Calculated properties

We ran PBEsol on ordered GaP$_{0.25}$As$_{0.75}$ (space group Amm2, no. 38) (keeping the Al$_4$PAs$_3$ lattice) and found that its shear modulus (Hill average) is 45.10 GPa, its Young's modulus (Hill average) is 111.3 GPa, its Poisson's ratio (Hill average) is 0.234, its longitudinal speed of sound in a polycrystal is 5.096 km/s and its transverse speed of sound in a polycrystal is 3.005 km/s. When CoFe$_2$Pt (space group Pmm2, no. 25) is calculated with EAM (force field), the shear modulus (Hill average) is 42.04 GPa, the Young's modulus (Hill average) is 116.6 GPa, the Poisson's ratio (Hill average) is 0.387, the longitudinal speed of sound in a polycrystal is 4.225 km/s, the transverse speed of sound in a polycrystal is 1.814 km/s and the elastic Debye temperature is 267.4 K. When trigonal Se (space group P3$_2$21, no. 154) is calculated with LDA, the shear modulus (Hill average) is 25.27 GPa, the Young's modulus (Hill average) is 62.41 GPa and the Poisson's ratio (Hill average) is 0.235. Measurements on it find a shear modulus of 6.46 GPa (gray), a Young's modulus of 23.4 GPa (hexagonal, isotropic average from single-crystal elastic constants, ultrasonics) and a Poisson's ratio of 0.27 (from measured elastic constants, ultrasonic). When Hg$_6$S$_2$Se$_3$Te (space group P3m1, no. 156) is calculated with Stillinger-Weber (force field), the shear modulus (Hill average) is 18.27 GPa, the Young's modulus (Hill average) is 49.22 GPa, the elastic constant C11 is 77.11 GPa, the elastic constant C12 is 42.08 GPa, the elastic constant C13 is 39.38 GPa and the elastic constant C33 is 85.88 GPa. We ran PET-OMAD-S (machine-learned potential) on AuIn$_8$Pd (space group C222, no. 21) and found that its shear modulus (Hill average) is 6.63 GPa, its Young's modulus (Hill average) is 19.15 GPa, its Poisson's ratio (Hill average) is 0.444, its longitudinal speed of sound in a polycrystal is 2.769 km/s, its transverse speed of sound in a polycrystal is 0.877 km/s and its elastic Debye temperature is 103.8 K. We ran r²SCAN+rVV10 on 2H-Te$_2$W (space group P6$_3$/mmc, no. 194) and found that its shear modulus (Hill average) is 32.47 GPa, its Young's modulus (Hill average) is 76.83 GPa, its elastic constant C11 is 139.4 GPa, its elastic constant C12 is 27.09 GPa and its elastic constant C13 is 11.16 GPa. In the lab, Te2W (Pmn21) shows a Young's modulus of 149.1 GPa (monolayer). When ordered RuGe$_{0.25}$Si$_{0.75}$ (space group Pm, no. 6) is calculated with PET-OMat-S (machine-learned potential), the shear modulus (Hill average) is 96.97 GPa, the Young's modulus (Hill average) is 251.6 GPa, the Poisson's ratio (Hill average) is 0.297, the longitudinal speed of sound in a polycrystal is 6.351 km/s, the transverse speed of sound in a polycrystal is 3.410 km/s and the elastic Debye temperature is 470.7 K. When ordered Ta$_{0.5}$Nb$_{0.5}$N (space group C2, no. 5) is calculated with PET-OMat-S+D3(BJ) (machine-learned potential), the shear modulus (Hill average) is 229.4 GPa, the Young's modulus (Hill average) is 564.2 GPa, the Poisson's ratio (Hill average) is 0.230, the longitudinal speed of sound in a polycrystal is 7.509 km/s, the transverse speed of sound in a polycrystal is 4.446 km/s and the elastic Debye temperature is 663.3 K. When Br$_2$MnSb$_2$V (space group Pm, no. 6) is calculated with SevenNet-0 (machine-learned potential) (remark: doubtful: it relaxed to a cell whose proportions differ from the given one's by over 8%), the shear modulus (Hill average) is 9.82 GPa and the Young's modulus (Hill average) is 26.04 GPa. We ran PET-OMAD-S (machine-learned potential) on ordered GaP$_{0.5}$As$_{0.5}$ (space group P3m1, no. 156) and found that its shear modulus (Hill average) is 40.14 GPa, its Young's modulus (Hill average) is 101.1 GPa, its elastic constant C11 is 131.0 GPa, its elastic constant C12 is 51.05 GPa, its elastic constant C13 is 29.64 GPa and its elastic constant C33 is 148.6 GPa. When BaO$_3$W (space group Pm$\bar{3}$m, no. 221) is calculated with PET-OMat-S (machine-learned potential), the shear modulus (Hill average) is 63.44 GPa, the Young's modulus (Hill average) is 166.2 GPa, the elastic constant C11 is 239.4 GPa, the elastic constant C12 is 98.70 GPa, the elastic constant C44 is 59.21 GPa and the Poisson's ratio (Hill average) is 0.310. When NbW$_3$ (space group P4/mmm, no. 123) is calculated with SevenNet-0 (machine-learned potential), the shear modulus (Hill average) is 48.21 GPa, the Young's modulus (Hill average) is 137.0 GPa, the elastic constant C11 is 366.0 GPa, the elastic constant C12 is 267.3 GPa, the elastic constant C13 is 254.6 GPa and the elastic constant C33 is 335.2 GPa. We ran rigid-ion Morse (force field) on α-cristobalite SiO2 (space group P41212) and found that its shear modulus (Hill average) is 38.93 GPa, its Young's modulus (Hill average) is 66.27 GPa, its elastic constant C11 is 61.06 GPa, its elastic constant C12 is 8.70 GPa, its elastic constant C13 is -5.03 GPa and its elastic constant C33 is 40.62 GPa. Experimentally, it has a shear modulus of 39.1 GPa (Hill average of Brillouin-scattering elastic constants), a Young's modulus of 65.17 GPa (α-cristobalite, 298 K, isotropic aggregate average from single-crystal elastic constants), a C11 of 59.4 GPa (Brillouin scattering), a C12 of 3.8 GPa (single crystal, Brillouin scattering), a C13 of -4.4 GPa (Brillouin scattering) and a C33 of 42.4 GPa (Brillouin scattering). We ran PET-OMat-S (machine-learned potential) on B1 PbTe and found that its shear modulus (Hill average) is 17.64 GPa, its Young's modulus (Hill average) is 45.69 GPa, its elastic constant C11 is 89.98 GPa, its elastic constant C12 is 10.73 GPa, its elastic constant C44 is 9.54 GPa and its Poisson's ratio (Hill average) is 0.295. Experimentally, it has a shear modulus of 21.1 GPa (rock salt, ultrasonic sound velocity), a Young's modulus of 54.1 GPa (300 K, from measured sound speeds, ultrasonic pulse-echo), a C11 of 107.95 GPa (altaite, 298 K), a C12 of 7.7 GPa (300 K), a C44 of 13.22 GPa (single crystal, 300 K) and a Poisson's ratio of 0.256 (isotropic average of measured elastic constants). When CGe$_3$ (space group P$\bar{4}$m2, no. 115) is calculated with PET-OMAD-S (machine-learned potential), the shear modulus (Hill average) is 57.16 GPa, the Young's modulus (Hill average) is 144.8 GPa, the elastic constant C11 is 169.9 GPa, the elastic constant C12 is 61.33 GPa, the elastic constant C13 is 74.78 GPa and the elastic constant C33 is 170.5 GPa. When RhCd2 (space group P4/mmm) is calculated with MACE-MPA-0 (machine-learned potential), the shear modulus (Hill average) is 34.36 GPa, the Young's modulus (Hill average) is 88.49 GPa, the elastic constant C11 is 128.6 GPa, the elastic constant C12 is 12.28 GPa, the elastic constant C13 is 55.58 GPa and the elastic constant C33 is 134.4 GPa. We ran GFN1-xTB (tight binding) on In2PAs (space group P-4m2) and found that its shear modulus (Hill average) is 17.92 GPa, its Young's modulus (Hill average) is 48.90 GPa, its elastic constant C11 is 89.04 GPa, its elastic constant C12 is 40.60 GPa, its elastic constant C13 is 51.63 GPa and its elastic constant C33 is 76.78 GPa. We ran MACE-MPA-0 (machine-learned potential) on Fe$_3$Ge$_4$Mo (space group R3, no. 146) and found that its shear modulus (Hill average) is 63.65 GPa, its Young's modulus (Hill average) is 160.2 GPa, its elastic constant C11 is 188.8 GPa, its elastic constant C12 is 65.19 GPa, its elastic constant C13 is 73.36 GPa and its elastic constant C33 is 196.2 GPa. We ran PET-OMAD-S (machine-learned potential) on AlAs$_3$GaIn (space group Imm2, no. 44) and found that its shear modulus (Hill average) is 30.24 GPa and its Young's modulus (Hill average) is 77.88 GPa. When MgNa$_2$O$_4$Pb (space group I$\bar{4}$m2, no. 119) (at p = 3 GPa) is calculated with PBEsol, the shear modulus (Hill average) is 69.47 GPa, the Young's modulus (Hill average) is 171.0 GPa, the elastic constant C11 is 227.9 GPa, the elastic constant C12 is 55.78 GPa and the elastic constant C13 is 57.96 GPa. When B$_3$Ta$_2$Zr (space group P$\bar{3}$m1, no. 164) is calculated with MACE-MPA-0 (machine-learned potential), the shear modulus (Hill average) is 145.6 GPa, the Young's modulus (Hill average) is 363.6 GPa, the elastic constant C11 is 430.9 GPa, the elastic constant C12 is 130.5 GPa, the elastic constant C13 is 168.0 GPa and the elastic constant C33 is 377.0 GPa. We ran SevenNet-l3i5 (machine-learned potential) on zincblende Si$_{0.5}$Ge$_{0.5}$ (space group F$\bar{4}$3m, no. 216) and found that its shear modulus (Hill average) is 39.86 GPa, its Young's modulus (Hill average) is 102.4 GPa, its elastic constant C11 is 122.8 GPa, its elastic constant C12 is 57.33 GPa and its elastic constant C44 is 45.49 GPa. When C$_4$HfTa$_3$ (space group Pm$\bar{3}$m, no. 221) (keeping the Ta$_3$NbC$_4$ lattice) is calculated with MACE-MPA-0 (machine-learned potential), the shear modulus (Hill average) is 239.4 GPa, the Young's modulus (Hill average) is 594.6 GPa, the elastic constant C11 is 774.7 GPa, the elastic constant C12 is 188.1 GPa, the elastic constant C44 is 209.0 GPa and the Poisson's ratio (Hill average) is 0.242. When ordered Sc$_{0.5}$In$_{0.5}$N (space group R$\bar{3}$m, no. 166) is calculated with PET-OMAD-S+D3(BJ) (machine-learned potential), the shear modulus (Hill average) is 121.4 GPa, the Young's modulus (Hill average) is 302.3 GPa, the elastic constant C11 is 381.4 GPa, the elastic constant C12 is 119.0 GPa, the elastic constant C13 is 105.6 GPa and the elastic constant C33 is 359.2 GPa.